Calculated properties

1. Sr₃LaCo₂O₈ (Cm): r2SCAN+U largest magnetic moment from the spin density integrated over an atomic sphere 2.84 Bohr magnetons
2. VMnPd₄ (Pmmm): r2SCAN largest magnetic moment from the spin density integrated over an atomic sphere 4.08 Bohr magnetons
3. NiRuF₅ (C2/c): r2SCAN+U largest magnetic moment from the spin density integrated over an atomic sphere 1.71 Bohr magnetons, min E(other magnetic orders) − min E(altermagnetic orders) -7.1 meV per magnetic atom
4. MnRh₄CuAl₂ (P4/mmm): r2SCAN largest magnetic moment from the spin density integrated over an atomic sphere 3.77 Bohr magnetons
5. MnCu₆Al (P-6m2): r2SCAN largest magnetic moment from the spin density integrated over an atomic sphere 3.94 Bohr magnetons
6. Sr₂CoUO₆ (P2₁/c): r2SCAN+U largest magnetic moment from the spin density integrated over an atomic sphere 2.61 Bohr magnetons, mean spin splitting ⟨ΔEs⟩ of the filled bands (topmost 1 eV) 0.020 eV, average spin splitting within 1 eV above the conduction band minimum 0.005 eV, min E(other magnetic orders) − min E(altermagnetic orders) -0.1 meV per magnetic atom
7. Sc₂FePdC (P4/mmm): r2SCAN largest magnetic moment from the spin density integrated over an atomic sphere 1.90 Bohr magnetons
8. Ca₂Fe₂O₅ (Pbam): r2SCAN+U largest magnetic moment from the spin density integrated over an atomic sphere 3.73 Bohr magnetons, min E(other magnetic orders) − min E(altermagnetic orders) -144 meV per magnetic atom; vs expt.: Ca2Fe2O5 (Pnma): ordered moment = 4.5 μB (for Fe, 4.2 K)
9. W₂Fe₅AlB₂ (P4/mbm): r2SCAN largest magnetic moment from the spin density integrated over an atomic sphere 0.77 Bohr magnetons
10. Ti₂CrGe₆ (C222): r2SCAN largest magnetic moment from the spin density integrated over an atomic sphere 2.66 Bohr magnetons
11. CeMg₂Si₂ (P4/mmm): r2SCAN largest magnetic moment from the spin density integrated over an atomic sphere 0.99 Bohr magnetons
12. V₃Cr₂Al (P4/mmm): r2SCAN largest magnetic moment from the spin density integrated over an atomic sphere 1.55 Bohr magnetons
13. K₃FeTe₂O₉ (P-3m1): r2SCAN+U largest magnetic moment from the spin density integrated over an atomic sphere 4.02 Bohr magnetons
14. CoNb₄Se₈ (P6₃/mmc): r2SCAN largest magnetic moment from the spin density integrated over an atomic sphere 2.09 Bohr magnetons, mean spin splitting ⟨ΔEs⟩ of the filled bands (topmost 1 eV) 0.019 eV, average spin splitting within 1 eV above the conduction band minimum 0.014 eV, max. current spin polarization P_max 0.0 %, min E(other magnetic orders) − min E(altermagnetic orders) 14 meV per magnetic atom; vs expt.: ordered moment = 1.374 μB (2x2 ordered Co-intercalated 2H-NbSe2, for Co, 5.6 K, single crystal neutron diffraction)
15. La₄NiGe₃ (Pmm2): r2SCAN largest magnetic moment from the spin density integrated over an atomic sphere 0.15 Bohr magnetons
16. Ruddlesden-Popper K₃Ni₂F₇: r2SCAN+U largest magnetic moment from the spin density integrated over an atomic sphere 1.73 Bohr magnetons
17. NiPdPtIn (F-43m): r2SCAN largest magnetic moment from the spin density integrated over an atomic sphere 0.70 Bohr magnetons
18. SrCaNiWO₆ (Pc): r2SCAN+U largest magnetic moment from the spin density integrated over an atomic sphere 1.71 Bohr magnetons, min E(other magnetic orders) − min E(altermagnetic orders) -9.3 meV per magnetic atom
19. PbMnOsO₆ (P-31c): r2SCAN+U largest magnetic moment from the spin density integrated over an atomic sphere 2.59 Bohr magnetons
20. YCrC₂ (P6₃/mmc): r2SCAN largest magnetic moment from the spin density integrated over an atomic sphere 1.58 Bohr magnetons
21. V₂FeB₂ (P4/mbm): r2SCAN largest magnetic moment from the spin density integrated over an atomic sphere 2.12 Bohr magnetons, mean spin splitting ⟨ΔEs⟩ of the filled bands (topmost 1 eV) 0.034 eV, average spin splitting within 1 eV above the conduction band minimum 0.051 eV, max. current spin polarization P_max 0.0 %, min E(other magnetic orders) − min E(altermagnetic orders) 12 meV per magnetic atom
22. Ca₆RuN₅ (Cmcm): r2SCAN largest magnetic moment from the spin density integrated over an atomic sphere 0.43 Bohr magnetons
23. YbCo₆Ge₆ (P6/mmm): r2SCAN largest magnetic moment from the spin density integrated over an atomic sphere 1.07 Bohr magnetons, min E(other magnetic orders) − min E(altermagnetic orders) -25 meV per magnetic atom
24. CaMn₂Al₉ (P6/mmm): r2SCAN largest magnetic moment from the spin density integrated over an atomic sphere 2.50 Bohr magnetons